When the rhombohedral Sr$_{3}$Ni$_{3}$Ga$_{4}$(11$\bar{2}$0) surface (R3m, rhombohedral) (10.3 Å thick) is calculated with HSE06, the calculated band gap is 0.0 eV.
When the orthorhombic europium(II) iodide(100) surface (Pnma, orthorhombic) (12.1 Å thick) is calculated with HISS, the calculated band gap is 3.9 eV.
When the tetragonal Ru$_{2}$ZnO$_{6}$(101) surface (P4$_{2}$/mnm, tetragonal) (8.1 Å thick) is calculated with HSE06 (remark: doubtful), the calculated band gap is 0.4 eV.
We ran PBEsol+DMFT on the tetragonal TiAgAl$_{2}$(100) surface (I$\bar{4}$m2, tetragonal) (3.9 Å thick) and found that its calculated band gap is 0.0 eV.
When the (11-20) surface of MgHfSn2 (R-3m) (8.3 Å film) is calculated with HSE12, the calculated band gap is 0.0 eV.
When monoclinic Ag$_{2}$CuAsSe$_{4}$ (C2, monoclinic) is calculated with r2SCAN, the calculated band gap is 0.0 eV.
We ran HISS on the monoclinic PbSnSSe(010) surface (Cm, monoclinic) (10.6 Å thick) and found that its calculated band gap is 1.5 eV.
We ran N12-SX on LaTaO4 (I41/a) and found that its calculated band gap is 6.5 eV.
When the (010) surface of Li2TeS3 (P21/c) (17.0 Å film) is calculated with HSE06, the calculated band gap is 1.4 eV. In the lab, bulk Li2TeS3 (P21/c) shows an optical gap of 1.95 eV (at an unstated temperature, from the optical absorption spectrum).
When CdHg2Se3 (Cc) is calculated with HSE06, the calculated band gap is 0.4 eV.
We ran LDA on rammelsbergite (NiAs2) (Pnnm) and found that its calculated band gap is 0.0 eV. Measurements on NiAs2 (Pnnm) find a band gap of 0.05 eV (β, rammelsbergite, marcasite type, ceramic, thermal gap, approximate, from data at 400-500 K, resistivity vs temperature).
We ran HSE06 on cubic ZrRhZnIn (F$\bar{4}$3m, cubic) and found that its calculated band gap is 0.0 eV.
When monoclinic CaRhSn$_{2}$ (P2$_{1}$/m, monoclinic) is calculated with r²SCAN+D3(BJ), the calculated band gap is 0.0 eV.
When the (100) surface of MgZnTe2 (Pnma) (11.2 Å film) is calculated with HSE06, the calculated band gap is 2.1 eV.
We ran HSE12s+SOC on SnSeTe (C2/m) and found that its calculated band gap is 0.0 eV.
We ran HSE06 on monoclinic MnPt$_{2}$Cu$_{6}$ (C2/m, monoclinic) (remark: not the ground state) and found that its calculated band gap is 0.0 eV.